Computed values

## Al2B2BaO7 (R32, rhombohedral)
DFT (r2SCAN) results
mean linear thermal expansion (100 K): -3.6 ppm/K
mean linear thermal expansion (200 K): -2.9 ppm/K
mean linear thermal expansion (300 K): -2.1 ppm/K
mean linear thermal expansion (400 K): -1.6 ppm/K
mean linear thermal expansion (500 K): -1.2 ppm/K
mean linear thermal expansion (700 K): -0.7 ppm/K

## cubic SZn
DFT (r2SCAN) results
mean linear thermal expansion (100 K): 2.3 ppm/K
mean linear thermal expansion (200 K): 5.9 ppm/K
mean linear thermal expansion (300 K): 7.1 ppm/K
mean linear thermal expansion (400 K): 7.6 ppm/K
mean linear thermal expansion (500 K): 7.9 ppm/K
mean linear thermal expansion (700 K): 8.1 ppm/K
measured: linear thermal expansion coefficient = 7 10⁻⁶/K (300 K, multispectral grade)

## B2 IrY
DFT (r2SCAN) results
mean linear thermal expansion (100 K): 6.1 ppm/K
mean linear thermal expansion (200 K): 7.5 ppm/K
mean linear thermal expansion (300 K): 7.8 ppm/K
mean linear thermal expansion (400 K): 7.9 ppm/K
mean linear thermal expansion (500 K): 8.0 ppm/K
mean linear thermal expansion (700 K): 7.9 ppm/K

## GdO4V (I41/a, tetragonal)
DFT (r2SCAN) results
mean linear thermal expansion (100 K): 3.4 ppm/K
mean linear thermal expansion (200 K): 5.7 ppm/K
mean linear thermal expansion (300 K): 6.8 ppm/K
mean linear thermal expansion (400 K): 7.4 ppm/K
mean linear thermal expansion (500 K): 7.7 ppm/K
mean linear thermal expansion (700 K): 8.0 ppm/K
measured: GdO4V (I41/amd): linear thermal expansion coefficient = 6.06 10⁻⁶/K (303 to 1173 K, high-temperature powder XRD)